| crystal | space group | theory | cell volume per atom [Å^3/atom] | expt. |
|---|---|---|---|---|
| C5H9O2N | P21/c | r2SCAN+rVV10 | 7.6 | volume 7.98 Å³/atom (120 K, diffraction) |
| Al2Te5 | C2/m | optB86b-vdW | 32.0 | - |
| TaOI2 | C2/m | optB86b-vdW | 26.9 | volume 26.61 Å³/atom (293 K, diffraction) |
| Si2BP | I212121 | r2SCAN | 15.4 | - |
| MgB4 (magnesium tetraboride) | Pnma | HSE06 | 8.8 | volume 9.04 Å³/atom (diffraction) |
| HoFeSi3 | I4mm | r2SCAN | 15.5 | - |
| kyawthuite (bismuth antimonate) | - | HSE06 | 13.2 | volume 12.86 Å³/atom (293 K, diffraction) |
| Ga3AlSb4 | P-43m | r2SCAN | 29.0 | - |
| Rb2Te5 | C2/m | HSE06+D3 | 36.3 | - |
| Pt3In2 | P63/mmc | r2SCAN | 18.9 | - |
| Mg16Sn16BiP31 | C2 | r2SCANh | 25.2 | - |
| InGaS3 | P61 | r2SCAN+rVV10 | 23.3 | - |
| Cu2InGaO4 | P-3m1 | r2SCAN | 12.3 | - |
| Hf3InN | Cmcm | r2SCAN+rVV10 | 17.5 | - |
| CdAsP | P43212 | r2SCAN | 25.5 | - |
| Sr23CaHf4O32 | Cmmm | r2SCAN | 17.2 | - |
| SrPdIn4 | Cmcm | r2SCAN+rVV10 | 24.2 | - |
| BiScO4 | I41md | r2SCAN+rVV10 | 12.8 | - |
| Sn2Nb2O7 | Cmc21 | HSE06 | 14.1 | - |
| AgGe2SbTe4 | Pm | r2SCAN | 28.3 | - |
| Hf3AlB8 | P6/mmm | LDA | 9.2 | - |
| Sr2Co3O8 | R-3m | r2SCAN | 12.1 | - |
| orthorhombic LGSe | - | r2SCAN | 23.5 | volume 22.98 Å³/atom (diffraction) |
| AgSbTe2 | P4/mmm | r2SCAN+rVV10 | 27.7 | volume 27.91 Å³/atom (293 K, diffraction) |